Computed values

Pb₂BiSbTe₅ (space group P1, triclinic), lattice parameters set to Sn₂BiSbTe₅ values by HSEsol → computed minimum vertical band gap 0.632 eV
beta-MoSi₂ by M06-SX → computed minimum vertical band gap 1.367 eV
PF₃ (space group Ama2, orthorhombic), under biaxial strain of +0.75% in the (100) plane by LDA → computed minimum vertical band gap 5.655 eV
LuHI₂ (space group P6₃/mmc, hexagonal) by HSE06+D3 → computed minimum vertical band gap 4.091 eV
ordered Ga₀.₆Al₀.₄P₀.₈Sb₀.₂ (space group Imm2, orthorhombic), under biaxial strain of +4.5% in the (001) plane by PBEsol → computed minimum vertical band gap 0.538 eV
KCu3S2 (space group R-3m) by HSE06 → computed minimum vertical band gap 1.231 eV; vs measured: KCu3S2 (C2/m): band gap 1.46 eV (powder, UV-vis absorption)
W₂MoS₄Te₂ (space group Cm, monoclinic), uniaxial [010] strain of +2% by HSE12s → computed minimum vertical band gap 1.719 eV
BaCu₂Se₂ (space group Pnma, orthorhombic), under biaxial strain of +3% in the (001) plane by M06-HF → computed minimum vertical band gap 7.055 eV, median of the optical transition energies 11.52 eV; vs measured: unstrained BaCu2Se2 (Pnma): band gap 1.63 eV (diffuse reflectance)
NaLaTi2O6 (space group P4/mmm), on the lattice of NaLaZr2O6 by HSE06 → computed minimum vertical band gap 3.160 eV
Pb3GeSe4 (space group R-3m) by HSE06 → computed minimum vertical band gap 0.613 eV
Zr₂Hf₂PtSe₁₀ (space group P3m1, trigonal), uniaxial [112̄0] strain of -1.5% by HSE06 → computed minimum vertical band gap 1.490 eV
Ba₂SiSSe₃ (space group P2₁/m, monoclinic) by r²SCAN → computed minimum vertical band gap 2.934 eV
RbLiTeBr₄Cl₂ (space group C2, monoclinic) by MGGAC → computed minimum vertical band gap 3.203 eV
Li₃PSe₄ (space group Pmn2₁, orthorhombic) by HISS → computed minimum vertical band gap 3.411 eV, directionally averaged hole effective mass (harmonic mean) 1.070 mₑ
Al₃Ga₃S₆TeSe₂ (space group Cm, monoclinic), under biaxial strain of +2% in the (001) plane by BLYP+D3(BJ) → computed minimum vertical band gap 0.753 eV
HfSnPt₂S₈ (space group P2/m, monoclinic), lattice parameters set to HfSnPt₂Se₈ values by rev-vdW-DF2 → computed minimum vertical band gap 0.915 eV